Computed values

Formula & Space group & Case & Method & Remark & Result & observed \\
\hline
LiNbS2 & P-6m2 & - & vdW-DF-C09 & - & formation energy per atom -1.62 eV atom⁻¹ & - \\
YFeO$_{3}$ (YFO) & P4mm & - & PBEsol & not the ground state & mean atomic volume 12.4 Å3/atom & YFeO3 (Pnma): volume = 11.19 Å³/atom (diffraction) \\
CBr$_{4}$ (tetrabromomethane) & I$\bar{4}$2m & 1 GPa & HSE06+D3 & - & conduction-band effective mass 1.14 m₀ & - \\
3R-molybdenum(IV) selenide & - & - & r2SCAN+D3(BJ) & - & calculated energy gap 0.98 eV & MoSe2 (R3m): optical gap = 1.54 eV (nanostructure, 1 layer, photoluminescence) \\